First-principles data

GFN1-xTB (tight binding) gives Si₂GeSn [P-4m2] (+0.5% (110) biaxial strain) an E(ε) − E(0) of 0.375 meV per atom and an average in-plane stress (tensile positive) of 0.473 GPa.
PET-OMAD-S (machine-learned potential) gives Ti₂CN [R-3m] (+3% (0001) biaxial strain) a cell volume per atom of 10.0 Å3/atom.
CHGNet 0.3.0 (machine-learned potential) gives CdS [P6₃mc] a cell volume per atom of 26.2 Å3/atom. Measurements on CdS (F-43m) find a volume of 24.81 Å³/atom (diffraction).
HSE06@PBE predicts that Sr3ZrSn2O9 [Cmmm] has a calculated smallest direct gap of 4.711 eV.
DFT (PBEsol) gives PtVGeSi [Pm] (-1.5% (001) biaxial strain) a calculated E_g of 0.00 eV.
rev-vdW-DF2 gives GeSi₃O₈ [P-4m2] (at p = 9 GPa) a calculated E_g of 5.20 eV.
EAM (force field) predicts that hcp Pt [P63/mmc] has a cell volume per atom of 15.1 Å3/atom. Experimentally, Pt (Fm-3m) has a volume of 15.08 Å³/atom (diffraction).
PBE+U gives Mn₂PbSn₂O₈ [C2] a lattice parameter a of 9.417 angstrom, a b lattice parameter of 6.465 angstrom, a lattice parameter c of 7.556 angstrom and a conventional unit cell angle β of 114.5 deg.
DFT (PBEsol) gives Zn₄S₃Se [Pm] an average distance from the Zn site to its 4 nearest neighbors of 2.351 angstrom.
MACE-MPA-0 (machine-learned potential) predicts that GeSi₁₃ [Cm] ((001) biaxial strain, ε_∥ = -4.5%, ε_⊥ = 0) has an E(ε) − E(0) of 58.02 meV per atom and an average in-plane stress (tensile positive) of -11.02 GPa.
MS2 predicts that a 2D form of TaSSe (same cell size and shape as MoSSe) has an electronic density of states near the Fermi level (within about 0.2 eV) of 0.810 states/eV per atom.
DFT (PBE) predicts that Tl2Ba2CuO6 [I4/mmm] (+0.75% biaxial strain in the (100) plane) (remark: doubtful) has a lattice strain perpendicular to the (100) planes of -0.503 %.
HSE06@PBE predicts that Ca₂In₂O₅ [Ima2] (-0.5% (001) biaxial strain) has a calculated E_g of 2.29 eV.
DFT (PBE) gives Hf₃TiN₄ [Pm-3m] a B_0 of 271 GPa.
DFT (LDA) gives AlBN₂ [P3m1] an electron effective mass m* of 0.49 m0.
DFT (PBEsol) gives PbGa₂ZrO₆ [R32] an orientationally averaged effective hole mass (harmonic average) of 1.431 m0.